DFT results

According to DFT-PBEsol, RhCaGeSi₂(1 0 0) surface in I4mm, tetragonal (8.3 Å film) has a vacuum work function of 4.0 eV.
According to DFT-PBEsol, the (110) surface of Sc3CoZn2 in P4/mmm (4.5 Å film) has a theoretical electronic band gap of 0.0 eV.
According to DFT-PBEsol, HfSc₃C₂S₂(112̄0) surface in P3m1, trigonal (5.1 Å film) has a vacuum work function of 3.3 eV.
According to DFT-HSE06, Al₂La₂SiGeO₁₀ in C2, monoclinic has a crystal density of 5.258 g cm⁻³, a mean distance to the closest neighbouring atom of 1.797 angstrom, a length of lattice vector a of 6.646 angstrom, a b of 8.832 angstrom, a c lattice constant of 6.826 angstrom and a lattice parameter β (conventional cell) of 110.9 deg.
According to DFT-HSE06, a Mg-for-Ag substitution (Mg_Ag) in AgW₄ in I4/m, tetragonal (1 in 5) has a density of electronic states g(E) within roughly 0.4 eV on either side of the Fermi level of 0.596 states/eV per atom.
According to DFT-r2SCAN, a Pd-for-Cu substitution (Pd_Cu) in Cu₂Sc₂Ba₃O₅S₂ in I4/mmm, tetragonal (1 in 4) has a length of lattice vector a of 4.144 angstrom, a c lattice constant of 27.37 angstrom, an average bond length at the dopant site (4 nearest neighbors) of 2.537 angstrom and a volume change per atom of 0.795 %.
According to DFT (LDA), GaNbZr(1 0 0) surface in I4/mmm, tetragonal (9.6 Å film) has a density of electronic states g(E) within roughly 0.2 eV on either side of the Fermi level of 1.077 states/eV per atom.
According to PET-OMat-S (machine-learned potential), a neutral N vacancy defect (Vac_N) (site 3 of 4) in Mo₄TaCN₄ in P3m1, trigonal (40-atom cell, from the pure elements) has an E_f of 1.3 eV.
At the PET-MAD-S 1.6 (machine-learned potential) level, Sn₂Ge₈SeS₅Te₄ in Amm2, orthorhombic shows a formation energy per atom of -0.1 eV/atom.
According to rSCAN, a Si-for-As substitution (Si_As) (site 6 of 6) in Al₂Ga₃InAs₆ in P1, triclinic (1 in 12) (remark: doubtful: it includes the strain energy of another functional's geometry) has an energy of substitution of 2.1 eV.
At the DFT-HSE06 level, SnPb₂Mg₂S₅(112̄0) surface in R3m, rhombohedral (3.9 Å film) shows a mean distance to the closest neighbouring atom of 2.523 angstrom, a distance between the top and bottom atomic planes of the slab of 2.261 angstrom and a minimum atomic pair distance r_min of 2.450 angstrom.
According to r²SCAN+D3(BJ), Be substituting for Si in orthorhombic SiSe2 in Ibam (1 in 12) has a length of lattice vector a of 5.633 angstrom, a b of 10.10 angstrom, a c lattice constant of 5.793 angstrom, an average bond length at the dopant site (4 nearest neighbors) of 2.235 angstrom and a volume change per atom of -2.037 %.
According to DFT-r2SCAN, Ir₂Ca₃Ge₄(0 1 0) surface in C2/m, monoclinic (6.4 Å film) has an E_surf of 1.1 J m-2.
At the rVV10 level, a freestanding sheet of SbTeBr in P3m1, trigonal (5 layers) (remark: doubtful) shows a vacuum work function of 6.5 eV.
According to M08-SO, Fe substituting for Cd in CdCN2 in R-3m (1 in 13) has a theoretical ε(lowest unoccupied) − ε(highest occupied) of 5.900 eV, a total spin moment ms of the cell of 4 Bohr magnetons and a highest spin moment of any atom of 3.702 Bohr magnetons.
According to DFT-HSE06, Al₂Fe₈Si(0 0 1) surface in C2/m, monoclinic (15.8 Å film) (remark: doubtful) has a vacuum work function of 4.0 eV.
According to DFT-PBEsol, NiCoMo₂Si₂(112̄0) surface in R3m, rhombohedral (3.9 Å film) has a density of electronic states g(E) within roughly 0.2 eV on either side of the Fermi level of 0.884 states/eV per atom.
According to DFT-PBEsol, MnKSbI₆(112̄0) surface in P312, trigonal (11.3 Å film) (remark: doubtful: the result may have an error that comes from the set-up or the analysis) has a highest spin moment of any atom of 4.412 Bohr magnetons.
At the DFT-PBEsol level, Rb3Cd2Cl7 in I4/mmm shows a bulk modulus B0 of 25 GPa.
According to DFT-r2SCAN, Ag₅Pt₂Ni in Cmmm, orthorhombic has an atomic volume of 16 Å3/atom.
At the DFT-r2SCAN level, Sb substituting for Pb (site 5 of 5) in Pb5Sn2Se2Te5 in Cm (1 in 15) shows a length of lattice vector a of 7.771 angstrom, a b of 4.476 angstrom, a c lattice constant of 26.28 angstrom, an average bond length at the dopant site (6 nearest neighbors) of 3.154 angstrom and a volume change per atom of -0.279 %.
At the DFT (LDA) level, C substituting for S in 2H-TaS2 in P63/mmc (1 in 16) shows a density of electronic states g(E) within roughly 0.4 eV on either side of the Fermi level of 0.467 states/eV per atom.
According to DFT-r2SCAN, the (100) surface of HfAsP in P4/nmm (7.2 Å film) has a mean distance to the closest neighbouring atom of 2.623 angstrom, a distance between the top and bottom atomic planes of the slab of 5.642 angstrom and a minimum atomic pair distance r_min of 2.431 angstrom.
At the DFT-r2SCAN level, Ni₃Ir₈(0 0 1) surface in C2/m, monoclinic (9.3 Å film) shows an E_surf of 3.5 J m-2.
According to r²SCAN+rVV10, the (11-20) surface of ScCu4P2 in R-3m (5.9 Å film) has a density of electronic states g(E) within roughly 0.2 eV on either side of the Fermi level of 0.415 states/eV per atom.
At the AM05 level, a Sb-for-Ge substitution (Sb_Ge) in Co₇Zr₄Ge₆ in Im3̄m, cubic (1 in 12) (remark: doubtful: it includes the strain energy of another functional's geometry) shows an energy of substitution of 1.1 eV.
According to HISS, ordered CdSe₀.₆Te₀.₄(0 1 0) surface in R3m, rhombohedral (8.8 Å film) has a theoretical smallest direct gap of 2.431 eV. As measured, CdSe0.6Te0.4 (hexagonal, P63mc) has a band gap of 1.55 eV (film, optical absorption).
At the DFT-HSE06 level, Hg₄MgSTe₄ in I4̄m2, tetragonal shows a formation energy per atom of -0.4 eV/atom.
At the DFT-r2SCAN level, PtTa₂Ge₂ in C2/m, monoclinic shows an atomic volume of 17 Å3/atom.
At the DFT-r2SCAN level, AlFe₂(1 0 0) surface in I4/mmm, tetragonal (7.2 Å film) shows an E_surf of 2.3 J m-2.
At the DFT (LDA) level, a neutral B interstitial in NaBH3 in P-1 (60-atom cell) shows a theoretical largest eigenvalue gap in the neighborhood of the Fermi level of 2.705 eV and a theoretical ε(lowest unoccupied) − ε(highest occupied) of 0.647 eV.
According to DFT-r2SCAN, HfZrTi2N4 in R-3m has an atomic volume of 11 Å3/atom.